Experiment gives KNb3O8 (Cmcm) a band gap of 3.7 eV (powder). potassium niobium oxide (KNb3O8) (Cmcm, No. 63) (geometry optimized with r2SCAN) was studied in G0W0 and the Bethe-Salpeter equation, for the lowest exciton, which may be dark or indirect (remark: estimated for the indirect exciton, with the direct one at 4.03 eV), where its computed optical gap E_opt equals 3.82 eV.